| compound | symmetry | functional | theoretical band gap [eV] | measured |
|---|---|---|---|---|
| tetragonal LiIn5S4Se4 | P-42m | HSE06 | 2.13 | - |
| tetragonal ZrTiO4 (zirconium titanium oxide) | I4_1md | LDA+U | 2.62 | ZrTiO4 (alloy, Pbcn): band gap 3.65 eV (diffuse reflectance at room temperature) |
| quaternary Heusler CrFeCoGe | F-43m | HISS | 0.00 | - |
| tetragonal Cd4Ag4Bi3Sb (cadmium silver bismuth antimonide) | I4mm | HSE06 | 0.00 | - |